Simulation summary

[HSE06 hybrid DFT] Co2BiSbO6 (R-3, #148): maximum local spin moment = 2.692 μ_B
[HSE06 hybrid DFT] BiCrCl6 (C2, #5), parallel magnetic moments: maximum local spin moment = 2.783 μ_B
[r2SCAN+rVV10] Mn2SeTe (P3m1) (remark: not the ground state): maximum local spin moment = 4.585 μ_B
[r2SCAN+rVV10] ZrCrSb (Pnma), -0.8% uniaxial strain along [010]: maximum local spin moment = 3.401 μ_B, strain energy per atom = 0.453 meV atom⁻¹, σ_uniaxial (tensile > 0) = -0.947 GPa
[GGA-PBEsol] La4MnPdN4 (Cmmm, #65) (remark: doubtful: two programs disagree under PBEsol): maximum local spin moment = 2.748 μ_B
[DFT-LDA] CrAsS4 (C2/m), started as C2: maximum local spin moment = 2.694 μ_B
[vdW-DF-C09] H2MnO2 (C2/m, #12), (001) biaxial strain, ε∥ = -3%, ε⊥ = 0: maximum local spin moment = 4.428 μ_B, strain energy per atom = 10.17 meV atom⁻¹, mean in-plane normal stress in the tension-positive convention = -6.922 GPa; vs measured: unstrained H2MnO2 (P-3m1): ordered moment = 4.95 μB (for Mn, at a low temperature)
[DFT-LDA] CsInVCl6 (P312, #149), ↑↑↓↓ spin order: maximum local spin moment = 2.564 μ_B, energy relative to the ferromagnetically initialized solution = 0.004 meV per V atom
[MN15] Pb2NiF6 (P-3m1, #164), cell parameters taken from Ba2NiF6: maximum local spin moment = 1.749 μ_B
[rVV10] NiCO5 (P1, #1), parallel magnetic moments: maximum local spin moment = 1.151 μ_B
[DFT-LDA] MnAlSn (P4/nmm, #129), spiral magnetic structure, 90° turn angle: maximum local spin moment = 1.517 μ_B, E − E(FM start) = 63.54 meV per Mn atom
[GGA-PBEsol] CuZn2P2O8 (P-1), -1.2% biaxial strain in the (100) plane: maximum local spin moment = 0.617 μ_B, strain energy per atom = 1.793 meV atom⁻¹, mean in-plane normal stress in the tension-positive convention = -1.841 GPa
[HISS] Ti2Nb2CrN5 (R-3m, #166), ordering with R-3m symmetry, 43% of pairs unlike: maximum local spin moment = 2.522 μ_B
[GGA-PBEsol] CsLiFeS2 (Cmme, #67), ↑↑↓ spin order: maximum local spin moment = 2.969 μ_B, electronic DOS in a window of about ±0.4 eV centered on the Fermi energy = 0.538 states/eV per atom, spin polarization near EF = -14.15 %
[HSE06 hybrid DFT] MnGeTe3 (R-3, #148), alternating spin-up and spin-down (0001) planes: maximum local spin moment = 4.163 μ_B
[HISS] C14H10Cl4FeO2S7 (P-1, #2): maximum local spin moment = 4.095 μ_B
[HSE06 hybrid DFT] RbCrS2O8 (P-3, #147): maximum local spin moment = 2.855 μ_B
[r2SCAN meta-GGA] MnIn2SnO6 (R3, #146), (10-10) biaxial strain, ε∥ = +3%, ε⊥ = 0: maximum local spin moment = 4.550 μ_B, strain energy per atom = 22.71 meV atom⁻¹, mean in-plane normal stress in the tension-positive convention = 9.506 GPa
[LDA+U] CaFeTeO6 (P312), spins parallel: maximum local spin moment = 3.251 μ_B
[optB86b-vdW+U] Mn2Cl2BrI (Cm, #8), ↑↑↓ spin order: maximum local spin moment = 4.617 μ_B, E − E(FM start) = -0.025 meV per Mn atom
[r2SCAN meta-GGA] LiTiCoSn (F-43m), on the lattice of LiTiRhSn: maximum local spin moment = 0.745 μ_B, Poisson's ratio (Voigt–Reuss–Hill average) = 0.134, speed of sound (longitudinal, polycrystalline) = 4.425 km s⁻¹, transverse elastic wave velocity in the polycrystal = 2.877 km s⁻¹, Debye temperature from elastic wave velocities = 377.3 K
[HISS] paramelaconite (Cu4O3): maximum local spin moment = 0.755 μ_B; vs measured: ordered moment = 0.46 μB (single crystal, for Cu, single-crystal neutron diffraction)
[HSE06 hybrid DFT] Ag2FeSiS4 (Pc, #7), ↑↑↓↓ spin order: maximum local spin moment = 3.455 μ_B
[mBEEF] Li4CoSn2S7 (C2, #5): maximum local spin moment = 2.470 μ_B